Calculated properties

- NaBi2TaO6 in R3, rhombohedral, +3% biaxial strain in the (10-10) plane, other dimensions held: AM05 theoretical bandgap 3.01 eV
- Hf2ZrTi3N6 in C2/m, monoclinic, -0.8% uniaxial strain along [100]: PBEsol theoretical bandgap 0.00 eV
- MgInAlSe4 in I-4: DD-RSH-CAM theoretical bandgap 3.34 eV
- ZrWTi2 in Fm-3m, cubic: r2SCAN theoretical bandgap 0.00 eV
- SrCa3Te4 in Cmmm, orthorhombic: r2SCAN+D3(BJ)-ATM theoretical bandgap 1.96 eV
- downeyite (SeO2): HSE06+D3(BJ) theoretical bandgap 5.19 eV
- Sr2ZnO2I2 in C2/m, monoclinic: LDA theoretical bandgap 3.00 eV
- TiNbMo2 in Pm: HSE06 theoretical bandgap 0.00 eV
- Sn5GeC4 in Imm2, orthorhombic: HSE06 theoretical bandgap 0.00 eV
- NaTlInNbTe4 in I222, orthorhombic: LAK theoretical bandgap 1.19 eV
- TaZr2Se6 in P-3m1, trigonal: HSE06+D3(BJ) theoretical bandgap 0.00 eV
- post-perovskite MgGeO3 in Cmcm, +2.25% uniaxial strain along [010]: HSE06 theoretical bandgap 4.59 eV [experimental value: unstrained MgGeO3 (Pbca): optical gap = 5.68 eV (polycrystal, 295 K, diffuse reflectance)]
- wurtzite AlP in P63mc, -1.6% biaxial strain in the (0001) plane: r2SCAN50 (remark: doubtful: the k-points may have missed a band edge, or a crossing of bands) theoretical bandgap 4.93 eV [experimental value: unstrained AlP (zincblende, F-43m): band gap = 2.45 eV (298 K, indirect)]
- Nb2WAl in P4/mmm, tetragonal: PBEsol+DMFT theoretical bandgap 0.00 eV
- In2TeSe in R3m, rhombohedral: HSEsol theoretical bandgap 0.67 eV
- CsKAu2F8 in Imm2, orthorhombic: LDA theoretical bandgap 2.37 eV
- V2S3 in R-3c, at 2 GPa: r2SCAN theoretical bandgap 0.00 eV
- InGa3N4 in Amm2, orthorhombic, +2% biaxial strain in the (001) plane, other dimensions held: DD-r2SCANH theoretical bandgap 1.72 eV [experimental value: InGa3N4 (alloy, P63mc): band gap = 2.55 eV (film, 105 nm, 295 K, optical transmission)]
- TeO2 in Fdd2, +3% shear strain between [100] and [010]: PBEsol (remark: doubtful: it relaxed to a cell whose proportions differ from the given one's by over 8%) theoretical bandgap 3.31 eV [experimental value: unstrained TeO2 (α, P41212): optical gap = 3.75 eV]
- GaAl3Sb3As in Pmm2, orthorhombic: HSE06 theoretical bandgap 1.21 eV
- La2GaCoO6 in R-3, rhombohedral, on the lattice of La2InGaO6: HSE06 theoretical bandgap 2.34 eV
- SrTaNO2 in P4mm: MS0 theoretical bandgap 1.93 eV [experimental value: SrTaNO2 (I4/mcm): optical gap = 2.1 eV (powder, diffuse reflectance onset)]
- CsAlS2 in C2/c, monoclinic: GW (G0W0 from HSE06) theoretical bandgap 5.60 eV
- Pb4CdS5 in R-3m, rhombohedral: HSE06 theoretical bandgap 1.04 eV
- V6GeSn in Pm-3: PBEsol+DMFT theoretical bandgap 0.00 eV
- Cd3Hg2Zn2S7 in R3m, rhombohedral: HISS theoretical bandgap 1.84 eV
- InAl3P2Sb2 in Cm, monoclinic: HSE06 theoretical bandgap 1.60 eV
- BaTiF6 in R-3m, rhombohedral, +2.4% uniaxial strain along [11-20], other dimensions held: evGW@r2SCAN theoretical bandgap 10.85 eV
- YbNi4Cd in F-43m, -1% biaxial strain in the (111) plane: HSE06 theoretical bandgap 0.00 eV
- PdPtS2 in Pmmm, orthorhombic: HSEsol theoretical bandgap 0.94 eV
- HfZrV2Si2 in I4mm: SCAN theoretical bandgap 0.00 eV
- LaSc2In2N5 in C2/m, on the lattice of YSc2In2N5: HLE16 theoretical bandgap 1.79 eV